Simulation summary

Lu$_{3}$O$_{4}$Cl (space group Cmcm) by HSE06 → theoretical least direct gap 5.63 eV
SrMnHf$_{2}$O$_{6}$ (space group Pmc2$_{1}$) by r2SCAN → theoretical least direct gap 3.51 eV
cubic CoO (space group Fm-3m) by HSE06+D3 → theoretical least direct gap 4.17 eV, density 6.46 g/cm³ [observed: density 6.438 g/cm³ (NaCl structure)]
Ag$_{2}$VO$_{2}$(AsO$_{4}$) (space group P-1) by HSE06 → theoretical least direct gap 2.94 eV
TlCaI$_{2}$Br (space group Cmcm) by HSE06 → theoretical least direct gap 4.54 eV
Rb$_{2}$TlLuF$_{6}$ (space group P2$_{1}$) by HSE06 → theoretical least direct gap 5.26 eV, density 5.25 g/cm³
Tl$_{4}$GeTe$_{4}$ (space group P2$_{1}$), spin-restricted by r²SCAN+rVV10 → theoretical least direct gap 0.81 eV
KNiIO6 (space group P312) by HSE06 → theoretical least direct gap 3.29 eV
Li$_{6}$Si$_{2}$O$_{7}$ (space group P-42$_{1}$m) by HSE06 → theoretical least direct gap 6.90 eV
CaAl$_{2}$P$_{2}$ (space group P6$_{3}$/mmc) by HSE06 → theoretical least direct gap 2.48 eV, density 2.43 g/cm³, energy above competing phases 17 meV/atom
Mg$_{2}$ZnP$_{2}$ (space group Cm) by HSEsol → theoretical least direct gap 1.98 eV, density 3.23 g/cm³
K$_{4}$Co$_{3}$FeO$_{8}$ (space group P1) by r²SCAN+U → theoretical least direct gap 1.58 eV
Tl2BaHgSe4 (space group I222) by HSE06 → theoretical least direct gap 2.09 eV
wurtz-stannite AgCd$_{2}$GaSe$_{4}$ by HSE06 → theoretical least direct gap 1.53 eV [observed: band gap 1.7 eV (293 K, optical absorption edge)]
Au$_{4}$TeI$_{2}$ (space group C2/m) by HSE06 → theoretical least direct gap 1.39 eV
BaAgTiRuO$_{6}$ (space group P4mm) by r2SCAN → theoretical least direct gap 0.58 eV